| compound | symmetry | system | functional | remark | result | experiment |
|---|---|---|---|---|---|---|
| Mn2NiAg | P4/mmm | - | DFT-PBE | - | DOS within ~0.2 eV of E_F 0.643 states/eV per atom; mean Fermi speed 3.607 10⁵ m/s; spin polarization ratio near the Fermi energy -54.85 %; highest spin moment of any atom 3.632 μ_B | - |
| GeSi2N4 | I-42d | - | HSE06@PBE | - | calculated largest eigenvalue gap in the neighborhood of the Fermi level 4.606 eV; calculated HOMO-LUMO gap 4.606 eV | - |
| In₂SeS | R3m, No. 160 | two-dimensional crystal, N = 4 layers | SevenNet-l3i5+D3(BJ) (machine-learned potential) | - | energy of cleavage 0.27 J/m2 | - |
| epsilon-FeSi | P2₁3, No. 198 | (001) face, slab thickness = 6.6 Å | DFT-r2SCAN | doubtful | surface energy γ 2.70 J/m2 | - |
| AuIn | P4/mmm | (110) surface, 13.4 Å film | DFT-PBE | - | ⟨d_NN⟩ 2.977 Å; geometric slab thickness excluding atomic radii 10.74 Å; minimum atomic pair distance r_min 2.977 Å | - |
| beta-LiGaO₂ | - | (100) face, slab thickness = 5.4 Å | PW91 | doubtful: it includes the strain energy of another functional's geometry | surface energy γ 1.09 J/m2 | - |
| Sb₄S₃Te₃ | - | substitutional iodine impurity at the tellurium site (site 1 of 3) in a sheet, 1 of 6 replaced | RPBE | doubtful | workfunction 4.75 eV | - |
| Ba6N2BiAs | Fm-3m | - | rSCAN | doubtful: it includes the strain energy of another functional's geometry | E_f -0.95 eV/atom | - |
| Ca3SnSe4 | Pmmm | neutral Sn-on-Se antisite (site 3 of 3), 32-atom cell | DFT-PBEsol | doubtful: the moment doesn't fit the electron count, so bands are partly filled on this k-mesh | calculated HOMO-LUMO gap 0.000 eV; calculated largest eigenvalue gap in the neighborhood of the Fermi level 0.275 eV | - |
| Zn₂TeSe | P4̄m2, No. 115 | neutral tellurium vacancy, 32-atom simulation cell | DFT-PBEsol | - | average outward displacement of the defect's nearest neighbors -0.143 Å; maximum atomic displacement in the host lattice 0.829 Å | - |
| ZrTiN₂ | Pmmn, No. 59 | (010) face, slab thickness = 6.6 Å | DFT-PBEsol | - | workfunction 2.58 eV | - |
| NbP | I4₁md, No. 109 | neutral niobium vacancy, 36-atom cell, P-rich growth conditions | DFT-r2SCAN | doubtful | ΔE_f 2.48 eV | - |
| LiBiCl₄ | C2/m, No. 12 | two-dimensional crystal, N = 3 layers | PBE+D3(BJ) | - | ⟨d_NN⟩ 2.631 Å; height difference Δz between the highest and lowest atoms 14.95 Å; average interlayer distance d 5.913 Å | - |
| monoclinic CsHSO₄ | - | - | MS2 | - | calculated largest eigenvalue gap in the neighborhood of the Fermi level 6.258 eV; calculated HOMO-LUMO gap 6.258 eV | - |
| Ba₆SiGeI₄ | Fdd2, No. 43 | (010) face, slab thickness = 10.7 Å | DFT-PBE | - | surface energy γ 0.25 J/m2 | - |
| Cr₂NCl | P3m1, No. 156 | (112̄0) face, slab thickness = 7.8 Å | DFT-PBE | doubtful | DOS within ~0.2 eV of E_F 0.782 states/eV per atom | - |
| NiZnGa₂ | P3̄m1, No. 164 | (101̄0) face, slab thickness = 10.0 Å | DFT-PBEsol | - | total density of states (TDOS) at E_F 0.421 states/eV per atom | - |
| CuSnO₂ | P4mm, No. 99 | two-dimensional crystal, N = 3 layers | DFT-PBEsol | doubtful | workfunction 5.30 eV | - |
| orthorhombic tridymite (SiO₂) | C222₁, No. 20 | (110) face, slab thickness = 13.2 Å | PBE+D3(BJ) | doubtful: it includes the strain energy of another functional's geometry | surface energy γ 1.80 J/m2 | SiO2 (phase not stated): mean surface energy 0.287 J/m² (surface free energy in vacuo) |
| In₄TeSSe₂ | Cm, No. 8 | two-dimensional crystal, N = 2 layers | PBE+D4 | doubtful | ionisation energy 5.90 eV | - |
| Mg2SSe | Cm | neutral Se-on-S antisite (site 1 of 3), 36-atom cell | HSE06@PBE | - | calculated largest eigenvalue gap in the neighborhood of the Fermi level 3.865 eV; calculated HOMO-LUMO gap 3.865 eV | - |
| CdMg4SeTe4 | R-3m | neutral Te vacancy (next to 3 Cd and 3 Mg), 30-atom cell | DFT-PBEsol | - | DOS within ~0.4 eV of E_F 0.141 states/eV per atom | - |
| HfZr | P6̄m2, No. 187 | - | DFT-PBEsol | - | lattice parameter a 3.174 Å; unit cell dimension c 5.055 Å; density 10.16 g cm⁻³; ⟨d_NN⟩ 3.122 Å; minimum atomic pair distance r_min 3.122 Å | - |
| LuYO3 | P3m1 | Zr substituting for Lu, under +1% of biaxial strain in the (0001) plane, 1 in 6 | PET-OMat-S+D3(BJ) (machine-learned potential) | - | substitution energy E_sub 1.67 eV | - |
| L12 Fe3Pt | Pm-3m | - | DFT-PBE | - | DOS within ~0.2 eV of E_F 1.120 states/eV per atom; mean Fermi speed 3.084 10⁵ m/s; spin polarization ratio near the Fermi energy -62.64 %; highest spin moment of any atom 2.727 μ_B | ordered moment 2.7 μB (for Fe) |
| delafossite CuInO₂ | - | - | DFT-HSE06 | - | calculated energy gap 1.68 eV | - |
| WGeSi | Cmcm | (010) surface, 4.0 Å film | DFT-PBE | - | surface energy γ 1.52 J/m2 | - |
| HfSiC₂ | Cmc2₁, No. 36 | neutral silicon vacancy, 32-atom supercell, +1.5% in-plane biaxial strain, (101̄0)-oriented in the ordered crystal's frame, pure-element reservoirs | SevenNet-l3i5+D3(BJ) (machine-learned potential) | doubtful: the cells may differ in a second way, such as a distortion that only some of them made, so their differences needn't come from the stated change | ΔE_f 3.07 eV | - |
| Zn3SeTe2 | P3m1 | (11-20) surface, 8.5 Å film | DFT-PBE | - | calculated energy gap 1.69 eV | - |
| In₂AsP | P4̄m2, No. 115 | neutral arsenic-on-indium antisite, 32 atoms per supercell, pure elements as reference | DFT-PBEsol | - | ΔE_f 1.72 eV | - |
| BiSbSeTe2 | R3m | sheet, 3 layers | HSE06@PBE | doubtful | EA 4.33 eV | - |
| Pb₃Si₅ | Pmm2, No. 25 | - | DFT-r2SCAN | - | DOS within ~0.4 eV of E_F 0.220 states/eV per atom | - |